We ran HSE06 + spin-orbit coupling on electrons in the conduction band of AgFSeSn (space group P4/nmm) and found that its 600 K Seebeck coefficient when doped to 1e+18 carriers per cubic centimeter is -676 μV K⁻¹, its 600 K Seebeck coefficient when doped to 1e+19 carriers per cubic centimeter is -478 μV K⁻¹, its 600 K Seebeck coefficient when doped to 1e+20 carriers per cubic centimeter is -284 μV K⁻¹ and its 600 K Seebeck coefficient when doped to 1e+21 carriers per cubic centimeter is -111 μV K⁻¹.
We ran r2SCAN+rVV10 on pharmacolite (CaHAsO4·2H2O) and found that its formation energy per atom is -1.60 eV atom⁻¹.
We ran r2SCAN on X2-O5Sc2Si (remark: without LO-TO splitting) and found that its highest Γ-point phonon frequency is 1015 cm-1.
We ran r2SCAN on vlodavetsite (Ca2Al(SO4)2ClF2·4H2O) and found that its Ca phonon band center is 217 cm-1, its Al phonon band center is 435 cm-1, its H phonon band center is 1694 cm-1, its S phonon band center is 682 cm-1, its Cl phonon band center is 140 cm-1 and its O phonon band center is 486 cm-1.
When BiO6RhSr3 (space group R-3c) (at 300 K) is calculated with r2SCAN, the median MFP of heat-carrying phonons is 25 nm, the median velocity of the phonons responsible for heat conduction is 2.5 km/s and the median phonon lifetime (heat-carrying modes) is 8.9 ps.
When As3CuSn2 (space group Cc) is calculated with r2SCAN+rVV10 (remark: may be too low, without LO-TO splitting), the frequency of the highest phonon mode is 243 cm-1.
We ran r2SCAN on BiInNi2Zr2 (space group I-42d) (at 600 K) and found that its phonon thermal conductivity along the a axis is 5.2 W m-1 K-1, its phonon thermal conductivity along b is 5.2 W m-1 K-1 and its c-axis lattice thermal conductivity is 4.2 W m-1 K-1.
We ran r2SCAN on B14CaMg (space group Imma) (at 300 K) and found that its phonon frequency below which 50% of the heat is carried for a grain size of 100 nm is 218 cm-1 and its phonon frequency below which 90% of the heat is carried for a grain size of 100 nm is 443 cm-1.
We ran r2SCAN on C6LaN9 (space group Cmcm) and found that its Froehlich coupling parameter of the electron polaron is 3.69, its conduction-band polaron binding energy is 143 meV, its electron-polaron mass m_pol is 2.7 m₀, its hole Fröhlich coupling constant is 10.7 and its mean energy of the longitudinal polar phonons is 37 meV.
When KPrTe2 (space group R-3m) is calculated with r2SCAN + spin-orbit coupling, the intrinsic a-axis conductivity normalised by the relaxation time τ at 600 K is 3.8e-05 ×10¹⁸ per Ω m s, the intrinsic a-axis conductivity normalised by the relaxation time τ at 900 K is 0.0043 ×10¹⁸ per Ω m s, the undoped conductivity σ along lattice vector c divided by scattering time τ at 600 K is 1.3e-05 ×10¹⁸ per Ω m s and the undoped conductivity σ along lattice vector c divided by scattering time τ at 900 K is 0.0015 ×10¹⁸ per Ω m s.
We ran HSE06 + spin-orbit coupling on holes in apatite-type Ba2FLa3O12Si3 (remark: The holes are so heavy that they may hop rather than move in bands, which the calculation assumes) and found that its (PF/τ)_max (300 K) is 4.7 ×10¹⁰ W/(m K² s), its (PF/τ)_max (600 K) is 8.5 ×10¹⁰ W/(m K² s) and its (PF/τ)_max (900 K) is 10 ×10¹⁰ W/(m K² s).
We ran r2SCAN + spin-orbit coupling on electrons in the conduction band of HfN3P (space group C2/c) and found that its 600 K Seebeck coefficient when doped to 1e+18 carriers per cubic centimeter is -679 μV K⁻¹, its 600 K Seebeck coefficient when doped to 1e+19 carriers per cubic centimeter is -481 μV K⁻¹, its 600 K Seebeck coefficient when doped to 1e+20 carriers per cubic centimeter is -284 μV K⁻¹ and its 600 K Seebeck coefficient when doped to 1e+21 carriers per cubic centimeter is -93 μV K⁻¹.
When Bi2PZr6 (space group P-62m) is calculated with PBEsol + spin-orbit coupling, the (1/ρ)(dρ/dT) at room temperature is 0.36 % per K, the specific electrical resistance at 77 K is 26 micro-ohm cm, the 8 nm wire resistivity at room temperature along the best of three axes is 110 micro-ohm cm, the current-weighted average electron MFP ⟨ℓ⟩ at room temperature is 1.9 nm, the transport relaxation time τtr (Drude model, 300 K) is 6.6 fs and the κe (Wiedemann–Franz, 300 K) is 4.7 W m-1 K-1.
When matlockite-type BrFSr (space group P4/nmm) is calculated with r2SCAN, the nearest-neighbour bond length d(Sr–F) is 2.51 angstrom and the nearest-neighbour bond length d(Sr–Br) is 3.23 angstrom.
We ran HSE06 + spin-orbit coupling on AgIn2SbTe2 (space group Cmc21) and found that its intrinsic thermopower at room temperature with a scattering rate proportional to the density of states is -590 μV K⁻¹, its intrinsic thermopower at 600 K with a scattering rate proportional to the density of states is -288 μV K⁻¹ and its intrinsic thermopower at 900 K with a scattering rate proportional to the density of states is -191 μV K⁻¹.
When AlBa3P3 (space group Cmce) is calculated with r2SCAN + spin-orbit coupling (remark: The undoped crystal's own electrons and holes change the coefficient by 10 μV/K or more up to 10¹⁸ per cm³ at 900 K, and the second set's often at heavier doping and lower temperature too. Those values hang on the gap, and on giving electrons and holes the same relaxation time. r2SCAN usually makes a gap too narrow. HSE06 gives these bands a gap of 1.31 eV), the Seebeck coefficient Sa of the undoped material at 600 K is -636 μV K⁻¹, the Seebeck coefficient Sa of the undoped material at 900 K is -439 μV K⁻¹, the Seebeck coefficient along b at zero doping and T = 600 K is 152 μV K⁻¹, the Seebeck coefficient along b at zero doping and T = 900 K is -15 μV K⁻¹, the Sc (undoped, 600 K) is -348 μV K⁻¹ and the Sc (undoped, 900 K) is -265 μV K⁻¹.
When ThTa2O7 (space group C2/m) is calculated with r2SCAN, the percent expansion of the a axis for 1% volume expansion is 0.52, the per cent change in b-axis length for a unit-cell volume change of 1 per cent is 0.21 and the percent change in lattice parameter c per 1% change in volume is 0.25.
We ran r2SCAN on BaCa(O2)2 (space group P-1) and found that its E_above_hull is 72 meV atom⁻¹, its E_coh is 4.63 eV atom⁻¹ and its volumetric mass density is 4.43 g/cm3.
When electrons in the conduction band of Ba3F16Mg4Sr (space group Cm) is calculated with HSE06 + spin-orbit coupling, the 900 K Seebeck coefficient when doped to 1e+18 carriers per cubic centimeter is -557 μV K⁻¹, the 900 K Seebeck coefficient when doped to 1e+19 carriers per cubic centimeter is -360 μV K⁻¹ and the 900 K Seebeck coefficient when doped to 1e+20 carriers per cubic centimeter is -175 μV K⁻¹.
When CoPd2Te2 (space group Ibam) is calculated with r2SCAN, the Co phonon band center is 214 cm-1, the Pd phonon band center is 103 cm-1 and the Te phonon band center is 131 cm-1.
When BaZn2 (space group C2/c) is calculated with r2SCAN, the free-carrier plasma frequency is 3.5 eV, the Fermi velocity vF (rms) is 0.50 ×10⁶ m/s, the D(EF) including both spins is 0.50 per eV per atom, the electron-phonon coupling strength is 0.74, the electron–phonon transport coupling constant λtr is 0.80 and the median phonon energy weighted by α_tr²F(ω)/ω is 6.3 meV.
When μ-Nb6Co7 (space group R-3m) is calculated with r2SCAN, the average on-site harmonic force constant for niobium is 146 N/m and the average on-site harmonic force constant for cobalt is 157 N/m.
We ran r2SCAN+rVV10 and r2SCAN on Ag2GeTe3 (space group Cmc21) (remark: signs depend on the cell's orientation) and found that its piezoelectric coefficient d15 is -0.7 pC/N, its piezoelectric coefficient d24 is 0.8 pC/N, its piezoelectric coefficient d31 is 3.6 pC/N, its piezoelectric coefficient d32 is -4.3 pC/N and its piezoelectric coefficient d33 is -1.8 pC/N.
We ran r2SCAN on B20 FeSi (remark: without LO-TO splitting) and found that its highest Γ-point phonon frequency is 461 cm-1. In experiments on it, the highest zone-centre phonon is 454 cm⁻¹ (cubic B20, single crystal, 4 K, far-infrared reflectivity).